Simulation summary

- 2H-SiC (P63mc), -1.5% biaxial strain in the (0001) plane: GGA-PBEsol volume 10.1 Å³ per atom [lab value: unstrained SiC (P63mc): volume 10.34 Å³/atom (diffraction)]
- gallium(III) antimonide-I, -1.5% uniaxial strain along [110]: revPBE calculated band gap 0.00 eV [lab value: unstrained GaSb (sphalerite, F-43m): band gap 0.7 eV]
- cubic cobalt carbide Co₅C₈ (F4̄3m, #216): GGA-PBEsol largest spin moment on one atom 0.212 μB
- rhombohedral magnesium aluminum tin oxide MgAl₂SnO₆ (R32, #155), at 4 GPa: r²SCAN volume 9.3 Å³ per atom
- rhombohedral zirconium oxide Zr₃O (R3̄c, #167), +1.5% uniaxial strain along [0001]: PET-MAD-S 1.6 (machine-learned potential) volume 18.1 Å³ per atom [lab value: unstrained Zr3O (R-3c): volume 17.83 Å³/atom (diffraction)]
- AgZn3 (P-6m2), +3.6% biaxial strain in the (0001) plane, other dimensions held: LDA (VWN) (remark: doubtful) density of states within about 0.2 eV of the Fermi level 0.246 states/eV per atom, mean Fermi velocity 11.25 10⁵ m/s
- spinel manganese gallium oxide: PET-OMat-S (machine-learned potential) bulk modulus 157 GPa
- tetragonal PbTiO₂Se (P4/mmm, #123): SCAN (remark: doubtful: it includes the strain energy of another functional's geometry) energy of formation -1.78 eV per atom
- HgZnS2 (P63mc), +2.25% shear strain between [1-100] and [0001]: r²SCAN mean electron mass 0.10 electron masses
- Pt3TeSe5 (P31m): DFT-LDA density of states within about 0.2 eV of the Fermi level 0.300 states/eV per atom
- TaZrC (P3m1), on the lattice of TaVC: r²SCAN mean distance to the nearest neighbour 2.123 Å, mean distance from the Zr site to its 3 nearest neighbours 2.176 Å
- monoclinic SnGeSiS₆ (Cc, #9), at 3 GPa: PBE0@PBE calculated band gap 3.35 eV
- Eu3ScBi5 (Cmcm): PBE+U net moment 0.78 μB per atom
- trigonal ordered Sc₀.₅Ga₀.₅N (P3m1, #156): GGA-PBE (remark: without LO-TO splitting) top optical phonon 601 cm⁻¹
- rhombohedral SnSb₂O₆ (R3, #146), +1% uniaxial strain along [11-20]: HSE06@PBE calculated smallest direct gap 3.085 eV
- trigonal GeBi₄Te₇ (P3̄m1, #164), at 2 GPa: rVV10 (remark: without LO-TO splitting) top optical phonon 145 cm⁻¹